Calculated properties

Within PBE+D3(BJ), SZn (space group #225) (external pressure of 12 GPa) (remark: doubtful: it includes the strain energy of another functional's geometry) is found to have an enthalpy relative to the R3m phase of 11.29 meV per atom. Within DFT-PBEsol, C15 NaPt2 is found to have a mean atomic volume of 17 Å^3/atom. Measurements on NaPt2 (Fd-3m) find a volume of 17.45 Å³/atom (diffraction).